GeSe [F-43m] was studied in rev-vdW-DF2, where its cell volume per atom equals 31.2 A^3/atom. When GeSe (Pnma) is measured, the volume is 22.91 Å³/atom (diffraction).
Within PBEsol, CeYCo6B4 [P6/mmm] (-3% biaxial strain in the (0001) plane) is found to have a cell parameter a of 4.807 Å, a unit cell dimension c of 6.166 Å, a crystal density of 8.423 g/cm^3, an average nearest-neighbor distance ⟨d$_{NN}$⟩ of 2.190 Å, a minimum first-shell coordination distance d$_{min}$ of Y of 2.775 Å and a longest Y bond length in the first coordination shell of 3.083 Å.
F<sub>7</sub>K<sub>2</sub>Mn<sub>2</sub>Rb [I4/mmm, no. 139] (+0.5% biaxial strain in the (001) plane) was studied in PBE (remark: not the ground state), where its electron effective mass m* equals 0.51 m₀.
YScTa$_{2}$O$_{8}$ [I-4, No. 82] was studied in PBE, where its crystal density equals 7.238 g/cm^3, its average nearest-neighbor distance ⟨d$_{NN}$⟩ equals 1.962 Å, its cell parameter a equals 5.144 Å, its unit cell dimension c equals 10.82 Å and its mean distance d$_{avg}$ of the 8 nearest atoms from the Y site equals 2.343 Å.
Within PBE, 2H-SiC [P6$_{3}$mc, No. 186] (+1.5% isotropic strain within the (0001) plane) (remark: without LO-TO splitting) is found to have an ω$_{max}$(Γ) of 813 cm^-1. When unstrained SiC (3-layer polytype, F-43m) is measured, the highest zone-centre phonon is 795 cm⁻¹ (Raman).
MoS [P6$_{3}$/mmc, No. 194] was studied in optB88-vdW, where its average DOS within approximately ±0.2 eV of the Fermi level equals 1.014 states/eV per atom and its average v$_{F}$ equals 4.105 10⁵ m/s.
Within PBEsol, stannite Cu$_{2}$MnSnS$_{4}$ [I-42m, No. 121] is found to have a crystal density of 4.521 g/cm^3, an average nearest-neighbor distance ⟨d$_{NN}$⟩ of 2.311 Å, a cell parameter a of 5.427 Å, a unit cell dimension c of 10.70 Å and a mean distance d$_{avg}$ of the 4 nearest atoms from the S site of 2.341 Å. Experimentally, it has a density of 4.343 g/cm³ (tetragonal, X-ray density) and a = 5.52, c = 10.812 Å (295 K, powder XRD).
TaHf$_{5}$C$_{4}$Si$_{2}$ [P-3m1, No. 164] was studied in PET-OMat-S (machine-learned potential) (remark: without LO-TO splitting), where its ω$_{max}$(Γ) equals 645 cm^-1.
Hf$_{5}$ZrN$_{6}$ [P-6m2, No. 187] (-1.2% isotropic strain within the (11-20) plane) was studied in PBE, where its cell parameter a equals 3.133 Å, its unit cell dimension c equals 16.16 Å, its crystal density equals 12.79 g/cm^3, its average nearest-neighbor distance ⟨d$_{NN}$⟩ equals 2.243 Å, its minimum first-shell coordination distance d$_{min}$ of Zr equals 2.267 Å and its longest Zr bond length in the first coordination shell equals 2.287 Å.
Within PBE, CdI2-type HfSe$_{2}$ (remark: doubtful: the gap is so narrow that the bands may be inverted) is found to have a directionally averaged hole effective mass (harmonic mean) of 0.367 m₀.
Within PBE, B2 CsBr is found to have a cell volume per atom of 42.4 A^3/atom.
Within LAK, ordered Sc$_{0.75}$In$_{0.25}$N [R-3m, No. 166] is found to have a theoretical E$_{g}$^dir of 2.268 eV.
Re$_{2}$N$_{3}$F$_{3}$ [C2, No. 5] (+1.5% uniaxial deformation along [001], cell otherwise fixed) was studied in rev-vdW-DF2, where its theoretical electronic band gap equals 0.00 eV.
Within r²SCAN+rVV10, MoSn$_{2}$Se$_{6}$ [C2/m, No. 12] (using the MoSn$_{2}$S$_{6}$ cell parameters) is found to have a net spin moment of 0.13 μB/atom.
Within PBE+U, Na2MnGe3O9 [P63/m] is found to have a cell volume per atom of 13.4 A^3/atom.
Ca₂LaRuO₆ [R-3] was studied in MACE-MPA-0 (machine-learned potential) (remark: not the ground state), where its B$_{0}$ equals 118 GPa.
Within MACE-MPA-0 (machine-learned potential), Ti2Mo3Ni [Cm] is found to have a heat of formation of 0.07 eV/atom.
Within PET-MAD-S 1.6 (machine-learned potential), LuInGa$_{2}$O$_{6}$ [R3, No. 146] (+0.8% isotropic strain within the (0001) plane) is found to have an energy relative to the unstrained structure of 1.722 meV per atom and an average in-plane stress (σ$_{xx}$ + σ$_{yy}$)/2 (tensile > 0) of 3.010 GPa.
Hf$_{5}$AlSiC$_{3}$ [R3m, No. 160] (+2% isotropic strain within the (0001) plane) was studied in r2SCAN, where its average DOS within approximately ±0.2 eV of the Fermi level equals 0.299 states/eV per atom.
Within PBEsol, Cs$_{3}$YBr$_{6}$ [Fm-3m, No. 225] (under 6 GPa) is found to have an electron effective mass m* of 0.69 m₀.
InGa$_{2}$P$_{3}$ [Cmc2$_{1}$, No. 36] (uniaxial [100] strain of +2%) was studied in PBE, where its longest Ga bond length in the first coordination shell equals 2.429 Å and its mean transverse strain ε$_{trans}$ equals -0.456 %.
Within EAM (force field), Fe$_{2}$Co$_{3}$Cu$_{3}$ [P-4m2, No. 115] is found to have a cell volume per atom of 11.6 A^3/atom.
PdNi$_{3}$SiGe$_{3}$ [Pm, No. 6] was studied in PBEsol, where its average DOS within approximately ±0.2 eV of the Fermi level equals 0.284 states/eV per atom.
Within SCAN, rock-salt GaN [Fm-3m, No. 225] is found to have a theoretical E$_{g}$^dir of 3.305 eV. When GaN (hexagonal, P63mc) is measured, the band gap is 3.4 eV.